First-principles data

Cu4HgS3Se2 (space group Cm) / DFT (PBEsol) / mass density: 6.116 g/cm^3 / average nearest-neighbor distance ⟨dNN⟩: 2.271 Å / a-axis lattice constant: 6.466 Å / cell parameter along the b axis: 3.742 Å / c: 16.05 Å / β (conventional cell): 97.53 deg
theta-Al2O3 (space group C2/m), +3% biaxial strain in the (001) plane / PET-OMat-S (machine-learned potential) / atomic volume: 10.1 Å3/atom; vs measured: unstrained Al2O3 (C2/m): volume 9.37 Å³/atom (diffraction)
gallium aluminum antimonide (Ga5AlSb6) (space group Cm) / DFT (PBEsol) / heat of formation: -0.12 eV/atom
intermetallic MnFe3Ni4 (space group P2/m), under biaxial strain of +1.5% in the (001) plane / DFT (PBEsol) / atomic volume: 11.0 Å3/atom
tantalum niobium carbide (TaNbC2) (space group P4/mmm) / DFT (PBE) / atomic volume: 11.2 Å3/atom
lead mercury sulfide (PbHgS2) (space group R3m) / r2SCAN+D3(BJ) / hole effective mass mh* harmonically averaged over directions: 0.481 mₑ
gallium aluminum oxide (GaAlO3) (space group Cm), under biaxial strain of +1.5% in the (100) plane / WC / average electron effective mass: 0.31 mₑ
platinum sulfide (PtS2) (space group P63mc) / PBE+D3(BJ) (remark: without LO-TO splitting) / highest optical phonon frequency at Γ: 338 cm⁻¹; vs measured: PtS2 (P-3m1): highest zone-centre phonon 343 cm⁻¹ (film, Raman)
lutetium scandium tantalum oxide (LuScTa2O8) (space group P2) / revPBE / atomic volume: 12.6 Å3/atom
MgZnTi2O6 (space group R3), -0.5% biaxial strain in the (0001) plane / DFT (PBE) / lattice strain Δd/d0 of the (0001) planes: 0.368 %
intermetallic Ni3Co3Al2 (space group P-6m2) / SevenNet-l3i5 (machine-learned potential) / bulk modulus B0: 183 GPa
indium gallium hydride (In3GaH12) (space group R-3m) / PBEsol+D3 / hole effective mass mh* harmonically averaged over directions: 0.357 mₑ